First-principles data

compound, symmetry, system, method, bulk elastic modulus [GPa], experimental value
AgAl2AsSe2, "I-4m2, No. 119", -, r2SCAN meta-GGA, 64, -
CaYCo2Si, Imm2, on the lattice of CaYCo2Ga, r2SCAN meta-GGA, 74, -
Ge2HfTaV2, "P4mm, No. 99", -, HSE06 hybrid DFT, 190, -
Co2HfIn2Ir2Zr, "P-4m2, No. 115", -, DFT-LDA, 203, -
Li5PSe, "P4/mmm, No. 123", -, DFT-LDA, 44, -
Ta4V5, "I4/mmm, No. 139", -, DFT (PBEsol), 199, -
GeTa, "Fm-3m, No. 225", -, r2SCAN meta-GGA, 164, -
Au2Mg, "P63/mmc, No. 194", -, SevenNet-l3i5 (machine-learned potential), 95, -
Cs2BaZn2S4, C2/m, on the lattice of Cs2BaZn2Se4, SevenNet-0+D3(BJ) (machine-learned potential), 17, -
La2MgTe4, "R-3m, No. 166", -, r2SCAN+D3(BJ), 27, -
Al3NO7, "R3m, No. 160", -, MACE-MPA-0 (machine-learned potential), 115, -
ClHTl2, "P4/mmm, No. 123", -, DFT-LDA, 27, -
AgAsCa, "P-6m2, No. 187", -, DFT (PBEsol), 60, -
MgNa2S4Sn, "I-4, No. 82", -, DFT (PBEsol), 25, -
Ge3Se2Sn2Te3, "C2/m, No. 12", -, PET-OMat-S (machine-learned potential), 41, -
Y4P3Bi, Cmmm, -, PET-OMat-S (machine-learned potential), 73, -
CuPdSn6, "R-3, No. 148", -, r2SCAN meta-GGA, 66, -
Cr2GeMo, "Ama2, No. 40", -, MACE-MPA-0 (machine-learned potential), 209, -
MgPd2Ag, P4/mmm, -, AM05, 129, -
Y2CoRu2, Immm, -, MACE-MPA-0 (machine-learned potential), 110, -
zircon-type LuVO4, I41/amd, -, HSE06 hybrid DFT, 146, "bulk modulus 147 GPa (powder, high-pressure X-ray diffraction in methanol-ethanol)"
Cu3InSe4Sr, "Ama2, No. 40", -, SevenNet-l3i5 (machine-learned potential), 48, -
In2Ga5P7, R3m, -, PET-OMat-S+D3(BJ) (machine-learned potential), 75, -
MoSe6VW, "P3m1, No. 156", -, rVV10, 48, -
Ag2AlBSe4, "I-4, No. 82", -, SevenNet-l3i5 (machine-learned potential), 58, -
Au4MnSe4, "I-42m, No. 121", -, DFT (PBEsol), 67, -
rubidium hexafluororuthenate(V), "R-3m, No. 166", -, r2SCAN meta-GGA, 22, -
B2MgS4, "I4/m, No. 87", -, r2SCAN meta-GGA, 42, -
Co3Ge2Nb, "P63/mmc, No. 194", -, MACE-MPA-0 (machine-learned potential), 216, -
C6H11NO5, "P1, No. 1", -, SevenNet-l3i5+D3(BJ) (machine-learned potential), 18, -
AlCa8CdMg6, "Cmmm, No. 65", -, SevenNet-l3i5 (machine-learned potential), 27, -
Ge3MoW4, "I4/mcm, No. 140", constrained to the Nb4MoGe3 lattice, PET-MAD-S 1.6 (machine-learned potential), 148, -